Mn3FeN (Pm-3m) / r²SCAN with spin–orbit coupling / MAE density: -1.17 MJ/m³ / MCA energy: -0.11 meV per magnetic atom
AlRuO4 (P2_1/c), neutral Ru monovacancy, in the ruthenium-rich limit / DFT (r2SCAN) (remark: ends as Al on Ru's site, 4.5 Å from a vacancy of Al) / formation energy: 6.71 eV
beta-Li3PO4 (Pmn21), Zn on Li's site, site 4b at 0.25 0.33 0.5, in the growth that favours it most / r²SCAN with HSE06 band edges (remark: further charges may be stable) / formation energy with the Fermi level at midgap: 0.51 eV
Fe(SeO3)2 (P2_1/c) / r²SCAN with spin–orbit coupling / MAE density: 0.71 MJ/m³ / MCA energy: 0.59 meV per magnetic atom / anisotropy field Ba: 5.1 T / magnetic hardness parameter κ: 2.70 / upper bound on (BH)_max: 24 kJ/m³
Rh2AuIn4 (R-3m) / DFT (r2SCAN) / Vzz(Au): -40.6 ×10²¹ V/m² / EFG asymmetry parameter η at the Au site: 0.00 / magnitude of CQ(Au): 537 MHz / highest NQR transition frequency for Au: 268 MHz
Mn2Rh6B (Fm-3m) / r²SCAN with spin–orbit coupling / MAE density: -1.24 MJ/m³ / MCA energy: -0.47 meV per magnetic atom
Cu2GaAlO4 (P-3m1) / GW (G0W0@r²SCAN) / calculated minimum direct band gap: 3.85 eV / spectral weight of the quasiparticle peak at the VBM: 0.69 / quasiparticle renormalization factor Z at the CBM: 0.76 / calculated energy gap including spin-orbit interaction: 2.90 eV / calculated Eg^dir (with SOC): 3.84 eV; vs observed: CuAl0.5Ga0.5O2 (alloy, R-3m): band gap 2.84 eV (optical absorption)
VSbSe (C2/m) / DFT (r2SCAN) / Neel temperature: 192 K / MFA critical temperature Tc: 394 K / Curie-Weiss temperature θCW: 143 K / maximum spin wave speed c_max: 40 km/s
Cu2Sc2Ge4O13 (P2_1/m) / DFT (r2SCAN) / 1D u_rms(Cu) at 298 K: 0.096 Å / 1D u_rms(Sc) at 298 K: 0.071 Å / 1D u_rms(Ge) at 298 K: 0.072 Å / 1D u_rms(O) at 298 K: 0.098 Å
RbTi2Cl8 (P-1) / hybrid DFT (HSE06) / calculated band-gap energy: 0.16 eV
Ca3Ge2P4 (P2_1/c) / HSE06 with spin–orbit coupling / Seebeck coefficient at zero doping and 600 K with 1/τ(E) ∝ DOS(E): 437 uV/K
MgZrPt2Zn2 (P-3m1) / DFT (r2SCAN) / Vzz(Pt): 28.9 ×10²¹ V/m² / EFG asymmetry parameter η at the Pt site: 0.00
BiCuOSe (P4/nmm) / GW (G0W0@r²SCAN) / calculated minimum direct band gap: 1.13 eV / calculated energy gap including spin-orbit interaction: 0.70 eV / calculated Eg^dir (with SOC): 0.70 eV; vs observed: band gap 0.82 eV (ZrSiCuAs type)
NiPd3 (P6_3/mmc) / r²SCAN with spin–orbit coupling / MAE density: 1.03 MJ/m³ / MCA energy: 0.37 meV per magnetic atom / anisotropy field Ba: 6.3 T / magnetic hardness parameter κ: 2.75 / upper bound on (BH)_max: 34 kJ/m³
WNi8Ir2 (P-1), 193Ir Mössbauer spectrum / DFT (r2SCAN) / ΔEQ(Ir): 0.34 mm/s / Vzz(Ir): 2.00 ×10²¹ V/m² / EFG asymmetry parameter η at the Ir site: 0.83
Bi4Ge3O12(100) on a SrO2(001) substrate / r²SCAN+rVV10 with HSE06 band edges (remark: this method missed its lab check) / conduction band offset ΔEc (positive if lower in the substrate): -1.59 eV